r²SCAN+D4 gives GeTe<sub>2</sub> (space group P3m1) an E<sub>f</sub> of 0.0 eV per atom. r2SCAN predicts that Ag<sub>3</sub>Ge<sub>2</sub>Si<sub>3</sub>P<sub>6</sub> (space group I-43m) has an E<sub>f</sub> of -0.2 eV per atom. r2SCAN predicts that Zr<sub>3</sub>Sn (space group Cmcm) (no spin) has an E<sub>f</sub> of -0.4 eV per atom. r²SCANh gives BaAl<sub>2</sub>O<sub>4</sub> (space group P-31m) an E<sub>f</sub> of -3.3 eV per atom. When BaAl2O4 (P63) is measured, the formation enthalpy is -2324 kJ/mol (298 K, Kubaschewski's thermochemical tables). r2SCAN gives Zr<sub>2</sub>TaSi<sub>2</sub> (space group P4/mbm) an E<sub>f</sub> of -0.9 eV per atom. r2SCAN gives Ti<sub>7</sub>Tl<sub>2</sub>Ga<sub>2</sub>B<sub>8</sub> (space group Pm) (no spin) an E<sub>f</sub> of -0.8 eV per atom. r²SCAN+rVV10 predicts that AsSe<sub>2</sub> (space group C2) has an E<sub>f</sub> of -0.1 eV per atom. r2SCAN gives Mn<sub>4</sub>Fe<sub>6</sub>Hg<sub>3</sub> (space group P-4m2) an E<sub>f</sub> of 0.1 eV per atom. r2SCAN gives YBiW<sub>2</sub>O<sub>9</sub> (space group C2/c) an E<sub>f</sub> of -2.5 eV per atom. r²SCANh predicts that Al<sub>4</sub>Ge<sub>3</sub>O<sub>12</sub> (space group P2<sub>1</sub>2<sub>1</sub>2) has an E<sub>f</sub> of -2.6 eV per atom. r²SCAN+rVV10 predicts that MoCoB (space group Pnma) has an E<sub>f</sub> of -0.4 eV per atom. r2SCAN predicts that ScMnCo (space group P4mm) has an E<sub>f</sub> of -0.2 eV per atom. HSE06 gives Ni6TiO8 (space group Cmcm) an E<sub>f</sub> of -1.8 eV per atom. r²SCAN+rVV10 gives MgInSbTe (space group Pmn2<sub>1</sub>) an E<sub>f</sub> of -0.6 eV per atom. r2SCAN predicts that TlBaZr<sub>2</sub>O<sub>6</sub> (space group Fm-3m) has an E<sub>f</sub> of -3.0 eV per atom. r2SCAN predicts that RbBaB<sub>3</sub>O<sub>6</sub> (space group P6<sub>3</sub>22) has an E<sub>f</sub> of -2.7 eV per atom.